1. rock-salt CaTe (space group Fm-3m), (001) surface, 18.9 Å film: HSE06 electron affinity 2.66 eV [experimental value: CaTe (Fm-3m): electron affinity 3.53 eV (temperature dependence of conductivity and thermionic emission)]
2. Sb2S3 (diantimony trisulfide) (space group Pnma), nanosheet, 2-layer: r2SCAN+D3(BJ) electron affinity 4.07 eV
3. wurtzite InSb (space group P63mc), (10-10) surface, 8.0 Å film: WC electron affinity 3.79 eV [experimental value: InSb (F-43m): electron affinity 4.59 eV (300 K)]
4. wurtzite AlAs (space group P63mc), (10-10) surface, 14.0 Å film: HSE03 electron affinity 3.65 eV [experimental value: AlAs (zincblende, F-43m): electron affinity 3.5 eV (298 K)]
5. LuCuS2 (space group P3m1), (11-20) surface, 7.6 Å film: PBEsol electron affinity 3.05 eV
6. ZnSnO3 (zinc tin trioxide) (space group C2/m), (100) face, film thickness 12.6 Å: PBE electron affinity 5.58 eV
7. m-zirconium(IV) oxide, (001) face, film thickness 5.2 Å: PBE0@PBE electron affinity 2.08 eV [experimental value: ZrO2 (phase not stated): electron affinity 2.5 eV]
8. geikielite (magnesium titanium trioxide), (11-20) face, film thickness 5.1 Å: r²SCAN electron affinity 3.56 eV
9. HfO2 (hafnium(IV) oxide) (space group Pbca), (001) face, film thickness 5.0 Å: PBEsol electron affinity 4.09 eV [experimental value: HfO2 (phase not stated): electron affinity 2.7 eV]
10. WS2 (tungsten(IV) sulfide) (space group P6_3/mmc), nanosheet, 4-layer: LDA electron affinity 4.36 eV [experimental value: WS2 (R3m): electron affinity 3.62 eV (film, 1 layer, inverse photoemission with UPS)]
11. ordered SnPtS1.5Se2.5 (space group Pm), nanosheet, 1 layer thick: rev-vdW-DF2 (remark: doubtful) electron affinity 4.58 eV
12. ordered W0.5Mo0.5S1.5Se0.5 (space group Cm), nanosheet, 3-layer: PBE0@PBE (remark: doubtful) electron affinity 4.30 eV